Computed values

trigonal AlGa₃In₂N₆ in P3m1, No. 156
functional: HSE06@PBE
calculated min. direct gap: 1.639 eV

orthorhombic HfErC₄ in Pmmm, No. 47
functional: PBEsol
ΔEf: 0.14 eV per atom

rhombohedral Al₃ScCd₂O₈ in R3̄m, No. 166
functional: PBEsol
ΔEf: -2.62 eV per atom

cubic InAu₂Ca in Fm3̄m, No. 225
functional: PBE
remark: without LO-TO splitting
highest optical phonon frequency at Γ: 184 1/cm

cubic Fe₄N (tetrairon mononitride) in Pm3̄m, No. 221
functional: PBEsol
remark: doubtful
lattice parameter a: 3.700 Å
⟨dNN⟩: 2.003 Å
smallest first-neighbour distance of iron: 1.850 Å
maximum first-shell bond length around iron: 2.616 Å
observed: a = 3.79 Å (γ', N-rich limit, 5.71 mass% N)

wurtzite lithium iodide, ε_biax = +1.2% in the (0001) plane
functional: PBE
lattice parameter a: 4.621 Å
lattice parameter c: 7.324 Å
density: 3.283 g/cm^3
⟨dNN⟩: 2.796 Å
smallest first-neighbour distance of iodine: 2.796 Å
maximum first-shell bond length around iodine: 2.805 Å
observed: LiI (P63mc): a = 4.514, c = 7.311 Å (film, X-ray diffraction); unstrained LiI (Fm-3m): density 4.06 g/cm³ (298 K)

rhombohedral Sn₂AgIrHf₂ in R3m, No. 160, [11̄00] axis strained uniaxially by -0.8%
functional: PET-OMat-S+D3(BJ) (machine-learned potential)
elastic strain energy: 0.629 meV atom⁻¹
σ_uniaxial (tensile > 0): -1.177 GPa

rhombohedral Ni₂Pd₂Co₃ in R3m, No. 160
functional: EAM (force field)
G_Hill: 55.69 GPa
Hill Young's modulus EH: 149.7 GPa
C11: 255.0 GPa
C12: 122.7 GPa
C13: 104.1 GPa
C33: 270.2 GPa